Calculated properties

According to DFT-PBE, Sc2MnRh5B2 (P4/mbm) has a volume of 13.4 Å³ per atom. In experiments on it, the volume is 13.43 Å³/atom (diffraction). At the DFT-PBE level, RuO(PO4) (C2/c) shows a volume of 12.5 Å³ per atom. At the DFT-PBE level, Mn4FeGe3 (P-31m) shows a volume of 13.5 Å³ per atom. According to DFT-HSE06, CuO (cupric oxide) (I4/mmm) has a volume of 10.8 Å³ per atom. In the lab, CuO (C2/c) shows a volume of 10.13 Å³/atom (diffraction). According to r2SCAN+U, BiCdO2Cl (P21/m) has a volume of 19.0 Å³ per atom. Experiment gives BiCdO2Cl (P21/m) a volume of 18.65 Å³/atom (293 K, diffraction). At the DFT-r2SCAN level, Sr3Co2N3 (I4/mmm) shows a volume of 18.0 Å³ per atom. At the DFT-r2SCAN level, A15 Nb3Bi shows a volume of 19.2 Å³ per atom. At the r2SCAN+rVV10 level, FeAsO4 (ferric arsenate) (I41md) shows a volume of 9.7 Å³ per atom. In experiments on FeAsO4 (P21/c), the volume is 12.36 Å³/atom (diffraction). At the DFT-r2SCAN level, Aurivillius-phase barium bismuth tantalate (I4/mmm) shows a volume of 13.7 Å³ per atom. When BaBi2Ta2O9 (I4/mmm) is measured, the volume is 14.09 Å³/atom (diffraction). According to r2SCAN+U, MoP2O7 (Pa-3) has a volume of 14.2 Å³ per atom. When it is measured, the volume is 12.53 Å³/atom (diffraction). According to r2SCAN+rVV10, PbV2O5 (Pmmn) has a volume of 12.8 Å³ per atom. According to DFT-r2SCAN, La3CBi (Pm-3m) has a volume of 28.5 Å³ per atom.